Computed values

r²SCAN+rVV10 run on Rb3CuO2I [Fmmm] finished: crystal density = 4.29 g/cc, E_coh = 3.19 eV atom⁻¹
r²SCAN+rVV10 run on 3R-Nb2CS2 finished: cell volume per atom = 15.9 Å^3/atom; vs measured: volume 15.76 Å³/atom (diffraction)